DFT results

TaYGe [#129]
functional: LDA
calculated band gap: 0.00 eV

Mo3Fe2O8 [#186]
functional: r2SCAN+U (on a learned potential's structures, which DFT didn't relax again where its forces were small, with any size correction from that potential's own relaxations)
migration barrier for interstitial Cu along the easiest path: 0.547 eV

Ho3GeTe2 [#70]
functional: r2SCAN+rVV10
bulk modulus: 71 GPa

TaTi2C2 [#15], dilute solid solution of silver
functional: r²SCAN
heat of solution of Ag: 3.64 eV
heat of solution of Ag at saturation: 3.64 eV
change of volume by one atom of Ag: 0.5 Å³

silicon monoselenide (SiSe) [#53], (0 1 0) surface
functional: r²SCAN
surface energy: 0.01 J/m2

TlPd7Ge2 [#139], H interstitial (H_i)
functional: r²SCAN
binding energy of one added H atom: -0.47 eV
volume that one added H atom takes up: 2.6 Å³
change of the cell's net moment with one H atom added: 0.00 μB

CaNi9Si2 [I41/amd]
functional: r²SCAN
formation energy: -0.35 eV/atom

Au2Ce3Sb3(10-12) surface [#194]
functional: r²SCAN
surface energy: 0.95 J/m2

HfSe2Br2 [C2/m]
functional: r2SCAN+rVV10
formation energy: -1.24 eV/atom

La3VO6 [Cmc21]
functional: r2SCAN+U+rVV10
remark: the magnetic order is undecided
largest atomic moment: 1.43 μB
magnetisation: 0.15 T
lead of parallel spins over the best other order: 0.0 meV per magnetic atom

Ga5Sc3O12(4 0 -1) surface [#8]
functional: r²SCAN
surface energy: 0.89 J/m2

Fe2GdSi2 [#139]
functional: r²SCAN
density: 6.84 g/cm³
energy above competing phases: -49 meV/atom
cohesive energy: 5.08 eV/atom
states at Fermi level: 0.27 per eV per atom

hafnium monoboride (HfB) [#63], (1 1 1) surface
functional: r²SCAN
surface energy: 2.57 J/m2

PbHf24Si15(1 0 1) surface [#44]
functional: r²SCAN
surface energy: 2.15 J/m2

CdBeTe2 [Pna21], Li on Cd's site
functional: the study of a defect (r2SCAN+rVV10, against HSE06's band edges)
defect's formation energy in mid-gap, under the growth that favours it: -0.43 eV

bixbyite indium oxide [#206]
functional: a search for hops corrected in HSE06 (with a learned potential, which alone relaxed some or all structures)
migration barrier for O by vacancies in all three directions, by HSE06: 0.81 eV

L12 scandium trialuminide [#221]
functional: r²SCAN
mean energy of a set of vacancies: 1.28 eV

CrSbSe4 [C2/m]
functional: r2SCAN+rVV10
barrier to sliding: 1.56 meV/Å²
barrier to sliding, at the harder gap if there are two: 1.56 meV/Å²

Ti16Ge8Si24C [#1], nonmagnetic calculation
functional: r²SCAN
density: 4.86 g/cm³
cohesive energy: 5.02 eV/atom
states at Fermi level: 0.311 per eV per atom

zirconium dialuminide (ZrAl2) [#227]
functional: r²SCAN
bulk modulus: 122 GPa

ordered Mg0.25Cd0.75S [#215], substitutional Na on the Cd site (Na_Cd)
functional: the study of a defect (r2SCAN+rVV10, against HSE06's band edges, with one trapped carrier's self-interaction removed)
defect's formation energy in mid-gap, under the growth that favours it: 0.71 eV

AgAlTe2 [I-42d]
functional: HSE
volume: 30.8 Å³/atom
experiment: volume = 29.31 Å³/atom (diffraction)

ordered Ag2Mg0.875Cd0.125GeO4(1 0 1) surface [#82]
functional: r²SCAN
remark: may be polar
surface energy: 0.92 J/m2

chalcopyrite CuGaTe2 [I-42d]
functional: HSE06+D3
formation energy: -0.34 eV/atom
experiment: formation enthalpy = -168.2 kJ/mol

Mg2SrAs2 [#164]
functional: r²SCAN
formation energy: -1.16 eV/atom

Ni4BaKP4 [#65]
functional: r²SCAN
volume: 18.3 Å³/atom

NiHfSi2(1 1 1) surface [#129], nonmagnetic calculation
functional: r²SCAN
surface energy: 1.83 J/m2

Bi16GeO19(SO3)7 [P1]
functional: HSE
formation energy: -1.21 eV/atom

zinc diarsenide (ZnAs2) [#98], (3 2 1) surface
functional: r2SCAN+rVV10
remark: may be polar
surface energy: 0.79 J/m2

cadmium orthosilicate (Cd2SiO4) [#62]
functional: r²SCAN
density: 5.75 g/cm³
energy above competing phases: -10 meV/atom
cohesive energy: 4.67 eV/atom

Ca2AuGa7 [P4mm], (100) surface
functional: r²SCAN
surface energy: 0.86 J/m2

ordered Cd0.75Zn0.25S [#215]
functional: NEVPT2
energy of Co²⁺'s ⁴T1(F) band: 0.722 eV
energy of Co²⁺'s ⁴T1(P) band: 2.27 eV